Simulation summary

| Formula | Space group | Case | Theory | Calculated band gap [eV] | lab value |
|---|---|---|---|---|---|
| LiAuS2 | C2/m | (100) surface, 6.7 Å film | r2SCAN | 1.0 | - |
| rhombohedral ZnPd4Sc2Y | R-3m | (11-20) surface, thickness t = 11.4 Å | HSE06 | 0.0 | - |
| orthorhombic K4Rb8AsP3 | Imm2 | - | HSE06 | 0.6 | - |
| BaAlSnH | P3m1 | - | HSE06 | 1.1 | - |
| tetragonal CrB | I41/amd | - | HSE06 | 0.0 | CrB (orthorhombic, Bf type, Cmcm): band gap 0 eV (metallic, no gap) |
| orthorhombic PtMoTi3 | Cmcm | - | r²SCAN+rVV10+SOC | 0.0 | - |
| Sb2SeTe2 | P-1 | sheet, 2 layers | HISS+SOC | 0.5 | bulk Sb2SeTe2 (alloy, R-3m): band gap 0.42 eV (98 K, FTIR) |
| monoclinic CdZn2BeSeTe3 | Cm | - | HISS | 2.2 | - |